Simulation summary

Formula	Space group	Functional	Atomic volume [Å3/atom]	lab value
hexagonal NbS	P-6m2	r2SCAN	15.6	volume 15.55 Å³/atom (diffraction)
hexagonal Zn4InGaO7	P63/mmc	r2SCAN	11.8	-
Sm2Ti2O7	Fd-3m	r2SCAN+rVV10	12.1	-
orthorhombic SrLaCu4	Immm	r2SCAN	21.3	-
tetragonal NiTh4S3	I4/mmm	r2SCAN+rVV10	23.5	-
YIr3Ga2	P6/mmm	r2SCAN	17.0	-
SnTe3	P4/mmm	r2SCAN+rVV10	31.8	-
Cu2NiMn3O8	P4332	r2SCAN	10.0	-
cubic Hf3Zn3C	Fd-3m	r2SCAN	15.5	-
orthorhombic Tc3FeAl4	Pmma	r2SCAN	13.9	-
trigonal Zn32Ta15AsO72	P3	r2SCAN	10.9	-
Au2InBi	Pm	r2SCAN	23.1	-
hexagonal Mg5Au2	P63/mmc	r2SCAN	19.8	-
orthorhombic CoAs	Pnma	r2SCAN	13.2	volume 13.52 Å³/atom (diffraction)
Cs2RuO4	Pnma	r2SCAN	22.6	-
tetragonal CuIn2AsTe2	I-4m2	HSE06+D3	28.4	-